Calculated properties

W2V2S5Se3 [P3m1, #156], neutral F interstitial, 36-atom simulation cell
functional: rVV10
DOS near E_F (about ±0.4 eV): 0.318 states/eV per atom
near-E_F spin polarization: -14.61 %
net spin magnetization integrated over the cell: 3.028 μB
largest on-site spin moment: 0.819 μB

TiIrSi [Pnma, #62], Cr on the Ti site, 1 of 8 replaced
functional: r2SCAN+rVV10
DOS near E_F (about ±0.4 eV): 0.536 states/eV per atom
near-E_F spin polarization: -8.88 %
net spin magnetization integrated over the cell: 1.054 μB
largest on-site spin moment: 3.093 μB

Pb2SeTe [I41/amd], (100) surface, 15.7 Å film
functional: BLYP
remark: doubtful: it includes the strain energy of another functional's geometry
surface energy γ: 0.0 J m⁻²

Al2NP [Pmn21], neutral H interstitial, 32-atom cell, from the pure elements
functional: SevenNet-l3i5 (machine-learned potential)
E_form: 0.3 eV

LaRhPdGa2 [P4/nmm], neutral Rh vacancy, 30-atom cell
functional: r2SCAN+D3(BJ)
DOS near E_F (about ±0.4 eV): 0.519 states/eV per atom

Pt9Zn2Sn [P4/mmm, #123], Cu on the Pt site (site 1 of 4), 1 of 18 replaced
functional: TM
remark: doubtful: it includes the strain energy of another functional's geometry
energy of substitution: 0.1 eV

Rb2PdP2 [Cmcm, #63]
functional: HSEsol
calculated E_gap: 1.9 eV

W3RhB3 [Cmcm, #63], neutral W vacancy (15-fold site), 42-atom simulation cell
functional: r2SCAN
DOS near E_F (about ±0.4 eV): 0.401 states/eV per atom

InGa5P5As [Cm, #8], Sn on the P site (site 5 of 5), 1 of 15 replaced
functional: LDA
remark: doubtful: it includes the strain energy of another functional's geometry
energy of substitution: 1.5 eV

Mo3VSe7Te [P3m1], Sb substituting for Se (site 4 of 7), 1 in 21
functional: TM
DOS near E_F (about ±0.4 eV): 0.295 states/eV per atom
near-E_F spin polarization: 0.68 %
net spin magnetization integrated over the cell: 3.049 μB
largest on-site spin moment: 0.914 μB

Mg2Cd3S4Se [R3m, #160]
functional: HSE06
calculated minimum direct band gap: 2.119 eV

Ca4Cu [P-421c]
functional: SCAN+rVV10
remark: doubtful: it includes the strain energy of another functional's geometry
ΔH_f: 0.0 eV atom⁻¹

Nb2W2S5Te3 [P3m1, #156], vanadium on the Nb site (site 2 of 2), 1 of 6 replaced
functional: r2SCAN+D3(BJ)
remark: doubtful
near-E_F spin polarization: -25.66 %
net spin magnetization integrated over the cell: 5.357 μB

CdHgZn3Se5 [Imm2], (100) surface, 8.2 Å film
functional: PBEsol
calculated E_gap: 1.2 eV

HgGa4Sb4Te (11-20) surface [R3m, #160], 4.4 Å thick film
functional: r2SCAN
surface energy γ: 0.4 J m⁻²

SiSn [P2/m, #10], neutral interstitial Sn, 24-site supercell, μ_Sn at the Sn-rich limit
functional: PET-OMAD-S (machine-learned potential)
E_form: 1.6 eV

Cd3ZnSTe2Se [Pm]
functional: BEEF-vdW
Voigt–Reuss–Hill shear modulus: 13.20 GPa
E_VRH: 35.45 GPa
ω_max(Γ) of the simulation cell: 230.2 cm⁻¹
mixing energy relative to Cd3ZnSTe3 and Cd3ZnSSe3 in the Amm2 structure: 16.73 meV atom⁻¹
isotropic Poisson ratio (VRH): 0.343
longitudinal wave speed c_L in a polycrystal: 3.280 km/s

wolframite-type MgMoO4 [P2/c, #13], Hf on the Mg site, 1 of 4 replaced
functional: DSH
remark: doubtful
calculated largest gap near E_F: 2.154 eV
expt.: undoped MgMoO4 (C2/m): band gap 4.97 eV (single crystal, optical absorption edge)

Au6GeBi2 (0001) surface [P-3m1, #164], 5.8 Å thick film
functional: LDA
remark: doubtful
DOS near E_F (about ±0.2 eV): 0.354 states/eV per atom

Ti4Si2CdSb5 [Cm, #8], large pair separation
functional: TM
remark: doubtful: it includes the strain energy of another functional's geometry
pair binding energy (negative = bound): -0.085 eV

Pb4MgS5 [I4, #79]
functional: r2SCAN
lattice parameter a: 9.215 Å
unit-cell edge length c: 5.926 Å
theoretical density: 6.688 g cm⁻³
mean NN distance: 2.700 Å
mean S–neighbor distance (6 nearest neighbors): 2.940 Å

HfZrCSi [P4/mmm], (110) surface, 5.0 Å film
functional: PBEsol
surface energy γ: 1.2 J m⁻²

SnGe3C2 (11-20) surface [P3m1, #156], 5.4 Å thick film
functional: r2SCAN
surface energy γ: 0.8 J m⁻²

Pt2Cu (001) surface [Pnma, #62], 8.1 Å thick film
functional: r2SCAN
surface energy γ: 1.8 J m⁻²